First-principles data

According to DFT-PBEsol, Co_Ni in Mg2PdNi [P4/mmm, No. 123] (25% Co substitution) has a length of lattice vector a of 4.282 Å, a lattice constant c of 3.177 Å, a ⟨d⟩ from the doped site to its 12 NNs of 2.781 Å and a relative change in mean atomic volume of -0.396 %.
According to SOGGA, RaMnSbF [P4/nmm] (remark: not the ground state) has a magnetization M of 0.9 μB per atom.
At the mBEEF level, neutral Au_K in KNaAu2Se2 [Amm2, No. 38] (24 atoms per supercell, pure elements as reference) (remark: doubtful: it includes the strain energy of another functional's geometry) shows a formation enthalpy of 2.2 eV.
According to DFT-HSE06, the (110) surface of IrRh4Al5 [P4/mmm, No. 123] (8.4 Å thin film) (remark: doubtful: it includes the strain energy of another functional's geometry) has a surface energy γ of 2.1 J/m2.
According to BEEF-vdW, Pt substituting for Co in V3Co [Pm-3n] (1 in 8) has an energy of substitution of -0.8 eV.
According to MACE-MPA-0+D3(BJ) (machine-learned potential), BiBO3 [P2_1/c, No. 14] has a formation energy of -2.1 eV per atom.
According to DFT-PBEsol, neutral Rh_Au (next to 2 Au and 6 Bi) in RhAu2Bi4 [C2/m, No. 12] (28-atom simulation cell) has a near-Fermi-level density of states (DOS, window half-width ≈ 0.4 eV) of 0.490 states/eV per atom.
At the DFT-HSE06 level, the (001) surface of MnCoPt2Ni2 [P2/m, No. 10] (12.7 Å thin film) shows a magnetization M of 1.5 μB per atom.
At the MS1 level, the (11-20) surface of Pb2CdSTe2 [P-3m1, No. 164] (13.0 Å thin film) (remark: doubtful: it includes the strain energy of another functional's geometry) shows a surface energy γ of 0.2 J/m2.
At the DD-RSH-CAM level, Se_O (site 2 of 3) in Sn5O6 [P2_1/c, No. 14] (on 1 of 24 sublattice sites) shows a calculated largest eigenvalue gap in the neighborhood of the Fermi level of 2.458 eV and a calculated energy of the lowest unoccupied state relative to the highest occupied state of 2.458 eV.
According to r2SCAN-L, Zn_Al in Mg3Ag4Al [R-3m, No. 166] (on 1 of 4 sublattice sites) (remark: doubtful: it includes the strain energy of another functional's geometry) has an energy of substitution of 0.1 eV.
According to DFT-HSE06, Mn_Al in alpha-Al2O3 [R-3c, No. 167] (on 1 of 16 sublattice sites) (remark: doubtful: it includes the strain energy of another functional's geometry) has an energy of substitution of 3.8 eV.
At the optB88-vdW level, Au_Al in AlB2 [P6/mmm, No. 191] (on 1 of 24 sublattice sites) shows a near-Fermi-level density of states (DOS, window half-width ≈ 0.4 eV) of 0.134 states/eV per atom.
At the AM05 level, BaSr3Bi2S [I4mm] (remark: doubtful: the cell and its end members may not have kept one structure) shows an energy of mixing ΔE_mix (reference states: Sr4Bi2S and Ba4Bi2S, both in space group I4/mmm) of -40.73 meV/atom.
At the DFT-r2SCAN level, the (100) surface of ZrMn2B2 [I4/mmm, No. 139] (10.1 Å thin film) shows an average nearest-neighbour interatomic distance of 2.096 Å, a distance between the top and bottom atomic planes of the slab of 9.025 Å and a minimum distance between any two atoms of 1.659 Å.
According to DFT-HSE06, a vanadium dopant on a Pt site in B20 PtAl [P2_13, No. 198] (on 1 of 16 sublattice sites) has a near-Fermi-level density of states (DOS, window half-width ≈ 0.4 eV) of 0.138 states/eV per atom, a spin polarization ratio near the Fermi energy of 8.84 %, a total magnetization of the cell of 3.152 μB and a largest atomic spin magnetic moment of 2.477 μB.
At the DFT-HSE06 level, neutral V_Zn (site 1 of 5) in RhZn15 [P312, No. 149] (rhodium-rich, 48 atoms/cell) (remark: doubtful: it includes the strain energy of another functional's geometry) shows a formation enthalpy of 0.1 eV.
At the DFT-r2SCAN level, Te_Sn in Ca2SnO4 [Pbam, No. 55] (on 1 of 8 sublattice sites) shows an energy of substitution of 3.3 eV.
At the HISS+SOC level, the (010) surface of TaNb3Mo [P-1] (10.3 Å film) shows a work function Φ of 3.7 eV.
According to PET-OMAD-S (machine-learned potential), S_B in Mg2B [C2/m, No. 12] (on 1 of 18 sublattice sites) has an energy of substitution of 0.9 eV.
According to vdW-DF2, FrScSe2 [P6_3/mmc, No. 194] has an effective mass of electrons of 0.58 mₑ.
According to AM05, Cu_Hf in cotunnite HfO2 (on 1 of 16 sublattice sites) (remark: doubtful: it includes the strain energy of another functional's geometry) has an energy of substitution of 11.8 eV.
At the PET-OMat-S (machine-learned potential) level, Ga_Zn in ZnNi2Se4 [I4_1/amd, No. 141] (on 1 of 4 sublattice sites) shows an energy of substitution of 0.0 eV.
According to DFT (LDA), Ba2Ta5O9 [P4/mmm] has a near-Fermi-level density of states (DOS, window half-width ≈ 0.4 eV) of 0.158 states/eV per atom.
According to DFT-HSE06, neutral Ga_Al (site 3 of 3) in In3Ga2Al3P8 [Pm, No. 6] (32-atom simulation cell) has a calculated largest eigenvalue gap in the neighborhood of the Fermi level of 2.016 eV and a calculated energy of the lowest unoccupied state relative to the highest occupied state of 2.016 eV.
According to PBEsol+DMFT, FeMo3B4 [Pm] has a calculated band gap of 0.0 eV.
According to BLYP, neutral V_Ta (next to 3 N and 3 O) in SrTaNO2 [Pm, No. 6] (30-atom simulation cell) (remark: doubtful) has a calculated largest eigenvalue gap in the neighborhood of the Fermi level of 0.736 eV. Experiment gives undoped SrTaNO2 (tetragonal perovskite, I4/mcm) a band gap of 2.1 eV (powder, diffuse reflectance).
At the DFT-PBEsol level, Ru2Co4PtGeSi4 [I4mm, No. 107] shows a density of 9.637 g/cm³, an average nearest-neighbour interatomic distance of 2.411 Å, a length of lattice vector a of 3.947 Å, a lattice constant c of 18.09 Å, a mean nearest-neighbour (NN) distance of germanium for a coordination number of 14 of 2.797 Å and a mean nearest-neighbour (NN) distance of platinum for a coordination number of 14 of 2.790 Å.
According to HISS, a (100)-oriented slab of PtZn3 (about 8 Å thick, with cobalt in place of the outermost platinum) (remark: doubtful) has a work function Φ of 4.0 eV.
According to PBEsol+DMFT, neutral O_i in MnWO4 [Cmcm, No. 63] (36-atom simulation cell) (remark: not the ground state) has a maximum PM-phase persistent d-shell moment of 4.831 μB and an instantaneous d-shell moment (maximum over sites) of 4.849 μB.
According to DFT-r2SCAN, MgZnO2 [P3m1, No. 156] has a length of lattice vector a of 3.261 Å and a lattice constant c of 15.41 Å.
At the DFT-r2SCAN level, the (100) surface of PuOCl [P4/nmm, No. 129] (9.8 Å thin film) (remark: doubtful) shows a work function Φ of 2.9 eV.